We ran r2SCAN on the (0001) surface plane of rhombohedral SmOF (6.4 Å slab) (remark: doubtful: the cells may be in different spin or electronic states, so their differences needn't come from the stated change) and found that its surface energy γ is 1.04 J/m2.
We ran HISS on a Ga_Hg center in Ag2HgGeS2Se2 (space group C2) (1-in-4 replacement) and found that its calculated largest gap near EF is 0.799 eV and its calculated HOMO-LUMO energy gap ΔEHL is 0.000 eV.
When Sr substituting for Ba in BaPtPdAl2 (space group Cmme) (1 in 6) is calculated with SevenNet-0 (machine-learned potential), the substitutional energy is -0.25 eV.
We ran SevenNet-0 (machine-learned potential) on the (100) surface of TiMo2Al2 (space group P4/mbm) (6.7 Å film) and found that its surface energy γ is 1.77 J/m2.
When the (100) surface plane of Rh4CoNi5 (space group C2/m) (6.4 Å slab) is calculated with HSE06 (remark: doubtful: the run may have ended in a false, metastable or unconverged electronic or spin state), the density of states within about 0.2 eV of the Fermi energy is 0.392 states/eV per atom and the spin polarization near the Fermi level is -38.93 %.
When Pt2PdNi4 (space group R3m) is calculated with PBEsol, the density of states within about 0.4 eV of the Fermi energy is 1.482 states/eV per atom, the spin polarization near the Fermi level is -54.53 % and the largest atomic spin magnetic moment is 0.832 Bohr magnetons.
We ran r2SCAN+rVV10 on the (100) surface of Cd5S4Se (space group I-4) (9.3 Å film) and found that its surface energy γ is 0.92 J/m2.
When Mg2Co3O8 (space group C2/m) is calculated with HSE06, the calculated band gap is 1.37 eV.
Measurements on bulk MgGeO3 (Pbca) find an optical gap of 5.68 eV (polycrystal, 295 K, diffuse reflectance). When the (10-11) surface plane of ilmenite-type MgGeO3 (space group R-3) (12.3 Å slab) is calculated with HSE06, the calculated band gap is 4.29 eV.
We ran r2SCAN on a Pd_Ni center in ZrNi2Si2 (space group I4/mmm) (1-in-10 replacement) and found that its substitutional energy is 0.27 eV.
When a sheet of Hf3S4SeTe (space group Cm) (2 layers) is calculated with vdW-DF3-opt2, the cleavage energy is 0.31 J/m2.
We ran HSE06 on the (100) surface of Tc2P3 (space group C2/m) (15.3 Å film) and found that its density of states within about 0.2 eV of the Fermi energy is 0.299 states/eV per atom.
We ran PBEsol on the (110) surface of La2CoPtGe4 (space group Amm2) (4.6 Å film) and found that its average nearest-neighbour interatomic distance is 2.472 Å, its height difference between the highest and lowest nuclei in the film is 3.156 Å and its separation of the closest pair of atoms is 2.257 Å.
When the (100) surface plane of FePtPdNi (space group I-4m2) (7.6 Å slab) is calculated with PBEsol, the net magnetization is 1.16 μ_B/atom.
We ran MS1 on the (110) surface plane of MgSc2Fe (space group P4/mmm) (4.4 Å slab) and found that its net magnetization is 0.31 μ_B/atom.
When the (100) surface of Ag3CuIn (space group Pnma) (10.5 Å film) is calculated with r2SCAN, the average nearest-neighbour interatomic distance is 2.687 Å, the height difference between the highest and lowest nuclei in the film is 8.985 Å and the separation of the closest pair of atoms is 2.419 Å.